crystal  symmetry  system  measured  theory  result
pyrochlore In$_{2}$Ru$_{2}$O$_{7}$  -  -  -  r2SCAN meta-GGA  atomic volume 11.3 Å³ per atom
tetragonal magnesium beryllium sulfide (Mg$_{3}$BeS$_{4}$)  I$\bar{4}$2m, no. 121  -  -  r2SCAN meta-GGA  m$_{e}$* 0.45 m_0
YVRu2  Fm-3m  (311) surface  -  r2SCAN meta-GGA  work function φ 2.99 eV
tetragonal Cd$_{4}$PoTe$_{3}$  I$\bar{4}$2m, no. 121  -  -  r²SCAN+rVV10  atomic volume 35.3 Å³ per atom
orthorhombic lead aluminate  Ama2, no. 40  -  -  r2SCAN meta-GGA  high-frequency dielectric constant ε$_{∞}$ (r2SCAN) 3.47
cubic PtSiS(110) slab  P2$_{1}$3, no. 198  -  -  r²SCAN+rVV10  surface energy γ 1.79 J/m2
rhombohedral potassium terbium sulfide (KTbS$_{2}$)  R$\bar{3}$m, no. 166  -  volume 25.94 Å³/atom (295 K, diffraction)  B3LYP  atomic volume 27.1 Å³ per atom
cubic Lu$_{2}$AgZn intermetallic  Fm$\bar{3}$m, no. 225  (100) surface  -  r2SCAN meta-GGA  surface energy γ 1.48 J/m2